DFT results

compound & symmetry & case & theory & remark & result & observed \\
\hline
GaInO3 & R3c & Pb substituting for In, 25% Pb & r2SCAN+D3(BJ) & - & largest spin moment on one atom 0.207 μB & - \\
marcasite-type RuAs$_{2}$ & - & manganese-for-ruthenium substitution (MnRu), 1 out of 8 & PBE & - & largest spin moment on one atom 1.349 μB & - \\
MgMnO3 & R-3 & - & LAK & - & largest spin moment on one atom 2.819 μB & ordered moment 2.527 μB (for Mn, 3 K, powder neutron diffraction) \\
MgZnV$_{2}$F$_{10}$ & C2, #5 & - & HSE06 & - & largest spin moment on one atom 1.512 μB & - \\
NiFe (11$\bar{2}$0) & P$\bar{6}$m2, #187 & t$_{film}$ = 6.2 Å & r2SCAN & - & largest spin moment on one atom 3.162 μB & - \\
WVSe$_{4}$ & - & 2D form & PBEsol & - & largest spin moment on one atom 0.435 μB & - \\
GaS & - & As substituting for S in a sheet, 1 in 18 & PBE & - & largest spin moment on one atom 0.421 μB & - \\
zincblende MgTe & - & neutral copper interstitial defect (Cu$_\text{i}$), supercell of 32 atoms & WC & - & largest spin moment on one atom 0.164 μB & - \\
AgCrS$_{2}$ & R3m, #160 & (0001) biaxial strain, ε$_{∥}$ = -2% & LAK & - & largest spin moment on one atom 2.973 μB & AgCrS2 (R3m): ordered moment 2.66 μB (for Cr, at 1.5 K, by neutron diffraction, on a powder) \\
Fe3Ge & Pm-3m & (111) surface, 6.2 Å film & PBEsol & - & largest spin moment on one atom 2.236 μB & - \\
TiVS4 & P2/m & sheet, 2 layers & LDA & doubtful & largest spin moment on one atom 0.000 μB & - \\
orthorhombic CrVO$_{4}$ & Cmcm, #63 & - & r2SCAN & - & largest spin moment on one atom 2.821 μB & ordered moment 2.1 μB (powder, for Cr, 4.2 K, low-resolution neutron diffraction) \\
NaO & P31m, #157 & nitrogen-for-oxygen substitution (NO) (site 1 of 2), 1 out of 18 & r2SCAN & doubtful & largest spin moment on one atom 0.488 μB & - \\
MnBi$_{2}$P$_{2}$I$_{2}$ & R$\bar{3}$m, #166 & 2D form, layer count 1 & LDA & - & largest spin moment on one atom 4.093 μB & - \\
Cu2SeO5 & C2/m & - & LDA & - & largest spin moment on one atom 0.015 μB & - \\
La$_{4}$Al$_{3}$FeO$_{12}$ & Im$\bar{3}$m, #229 & - & PBE & - & largest spin moment on one atom 0.891 μB; energy of mixing from LaAlO3 and LaFeO3 in the Pm-3m structure 29.56 meV/atom & - \\
InCrO$_{2}$Cl$_{2}$ & Pmm2, #25 & - & rev-vdW-DF2 & - & largest spin moment on one atom 2.842 μB & - \\
ReAg$_{2}$Cl$_{6}$ & R$\bar{3}$, #148 & - & SCAN & - & largest spin moment on one atom 2.375 μB & - \\
HfZrSi$_{2}$O$_{8}$ & Cm, #8 & vanadium-for-silicon substitution (site 1 of 2), 1 out of 6 & PBEsol & doubtful & largest spin moment on one atom 0.663 μB & - \\
rhombohedral BaTiO$_{3}$ & - & neutral barium monovacancy (VBa), supercell of 35 atoms & PBEsol & - & largest spin moment on one atom 0.112 μB & - \\
NiGa$_{2}$S$_{4}$ & P$\bar{3}$m1, #164 & - & r2SCAN & not the ground state & largest spin moment on one atom 1.385 μB & - \\
CdCl2-type NiCl$_{2}$ & R$\bar{3}$m, #166 & (0001) biaxial strain, ε$_{∥}$ = -2% & optB88-vdW & - & largest spin moment on one atom 1.428 μB & unstrained NiCl2 (CdCl2 type, R-3m): ordered moment 2.11 μB (for Ni) \\
ZrSi$_{5}$N$_{8}$ & I$\bar{4}$, #82 & vanadium-for-silicon substitution (site 1 of 2), 1 out of 10 & PBE & - & largest spin moment on one atom 0.870 μB & - \\
K$_{2}$NiO$_{2}$ & I4/mmm, #139 & (001) biaxial strain, ε$_{∥}$ = -1% & PBEsol & - & largest spin moment on one atom 1.200 μB & - \\
GeCrTe$_{3}$ & R$\bar{3}$, #148 & 2D form, layer count 1 & PBE+D3(BJ) & - & largest spin moment on one atom 2.818 μB & - \\
VMoW$_{2}$O$_{10}$ & Cm, #8 & - & HSE03 & - & largest spin moment on one atom 1.221 μB & - \\
ThCr2Si2-type SrCo$_{2}$P$_{2}$ (101) & - & t$_{film}$ = 3.5 Å & WC & - & largest spin moment on one atom 0.737 μB & - \\
VNbO$_{4}$ & I4$_{1}$md, #109 & - & PBE+U & - & largest spin moment on one atom 1.803 μB & - \\
LiVF3 & R3c & - & PBEsol+U & - & largest spin moment on one atom 2.746 μB & - \\
rutile MgF$_{2}$ & - & neutral magnesium monovacancy (VMg), supercell of 24 atoms & PBE & doubtful: the cell, or its vacuum, may be too small for this result & largest spin moment on one atom 0.388 μB & - \\
InAlSbAs & P3m1, #156 & neutral aluminum monovacancy (VAl) (next to 4 As), supercell of 36 atoms & PBE0 & - & largest spin moment on one atom 0.221 μB & - \\
CeAgZnAs2 & P3m1 & - & r2SCAN & - & largest spin moment on one atom 0.956 μB & - \\